Calculated properties

## Lu2N (lutetium nitride) (space group R-3m, no. 166)
r2SCAN results
average volume per atom: 18.5 A^3/atom

## AgAlTe2 (silver aluminum telluride) (space group I-42d, no. 122), +1.6% uniaxial strain parallel to [110]
PET-OMAD-S (machine-learned potential) results
average volume per atom: 30.1 A^3/atom
observed: unstrained AgAlTe2 (I-42d): volume = 29.31 Å³/atom (diffraction)

## TaAlCu4 intermetallic (space group F-43m, no. 216)
r2SCAN results
average volume per atom: 13.1 A^3/atom

## GaAlN2 (gallium aluminum nitride) (space group P-4m2, no. 115), (001) biaxial strain, ε = +0.8%
PET-OMat-S (machine-learned potential) results
average volume per atom: 11.3 A^3/atom

## SrSnSSe (space group P4/mmm)
r2SCAN results
average volume per atom: 27.8 A^3/atom

## AlPO4 (aluminum phosphate) (space group P21, no. 4), (001) biaxial strain, ε = +1.2%
HISS results
average volume per atom: 16.4 A^3/atom
observed: unstrained AlPO4 (P3221): volume = 12.88 Å³/atom (298 K, diffraction)

## CsNbO3 (cesium niobate) (space group P4mm, no. 99)
r2SCAN results
average volume per atom: 18.1 A^3/atom
observed: CsNbO3 (P21/c): volume = 18.67 Å³/atom (diffraction)

## Ta10PdPt intermetallic (space group C2/m, no. 12)
PET-OMAD-S (machine-learned potential) results
average volume per atom: 17.1 A^3/atom

## Ru2PtAl3 intermetallic (space group Cmmm, no. 65), 4.5 GPa
PBEsol results
average volume per atom: 13.1 A^3/atom

## GeS2 (space group I-42d), +1.5% biaxial strain in the (001) plane
PET-OMat-S (machine-learned potential) results
average volume per atom: 25.9 A^3/atom
observed: unstrained GeS2 (I-42d): volume = 22.88 Å³/atom (diffraction)

## PbCd4Te2Se3 (space group Cm, no. 8)
PBEsol results
average volume per atom: 31.6 A^3/atom

## GaSbO4 (gallium antimonate) (space group P2/c, no. 13)
OFR2 results
average volume per atom: 10.6 A^3/atom

## Cu2SnTe3 (copper tin telluride) (space group Imm2, no. 44), (010) biaxial strain, ε = +1%
HSE12s results
average volume per atom: 29.6 A^3/atom

## L12 Pd3Ag, (001) biaxial strain, ε = -1.5%
HSE06 results
average volume per atom: 15.4 A^3/atom

## CuAl7 intermetallic (space group Pmmm, no. 47)
GAM results
average volume per atom: 15.0 A^3/atom

## Ti2Bi5O12 (space group C2/m)
r²SCAN+rVV10 results
average volume per atom: 13.9 A^3/atom